Calculated properties

Task: estimate the r2SCAN result for Al1 Mn4 O24 Sb4 Sr7 in P1, #1.
Answer: volume 12.6 Å³ per atom

Task: estimate the r2SCAN result for Ir4 Ru1 in I4/m, #87.
Answer: volume 14.1 Å³ per atom

Q: What does HSE06 give for Cu4 S4 Ti1 in I-42m, #121?
A: The volume is 17.7 Å³ per atom.

Task: estimate the r²SCAN+rVV10 result for La3 Sb1 Te2 in Immm, #71.
Answer: volume 34.2 Å³ per atom

Task: estimate the r2SCAN result for AcSc11Al12N24 in Pm.
Answer: volume 12.5 Å³ per atom

Task: estimate the r2SCAN result for Ca1 Ge1 Ni1 in Pnma, #62.
Answer: volume 17.8 Å³ per atom

Q: What does r²SCAN+rVV10 give for As1 Te1 Ti1 in Immm, #71?
A: The volume is 20.0 Å³ per atom.
Measurements on it find a volume of 20.00 Å³/atom (153 K, diffraction).

Q: What does PBEsol give for Ba7 O32 Sc1 W8 in P1, #1?
A: The volume is 15.7 Å³ per atom.

Task: estimate the r2SCAN result for Ca1 Sn4 Te5 in R-3m, #166.
Answer: volume 32.7 Å³ per atom

Task: estimate the r²SCAN+rVV10 result for Al1 In1 S4 Zn1 in I-4, #82.
Answer: volume 22.3 Å³ per atom

Q: What does r²SCANh give for Bi6 O12 Te1 in R-3, #148?
A: The volume is 15.7 Å³ per atom.

Q: What does r2SCAN give for V7O13 in P-1?
A: The volume is 9.9 Å³ per atom.
Experiment gives V7O13 (P-1) a volume of 9.93 Å³/atom (diffraction).